CsPbBrCl₂ (P4/mmm, tetragonal) (uniaxial [001] strain of +2.25%) was studied in GW (G₀W₀@PBE), where its theoretical smallest direct gap equals 2.697 eV. In experiments on unstrained CsPbBrCl2 (alloy, Pnma), the band gap is 2.88 eV.
Within r²SCAN, ordered In₀.₅Ga₀.₅N (I-42d, tetragonal) is found to have a theoretical smallest direct gap of 0.646 eV. Experiment gives In0.5Ga0.5N (alloy, wurtzite, P63mc) a band gap of 1.75 eV (film, 295 K, optical absorption).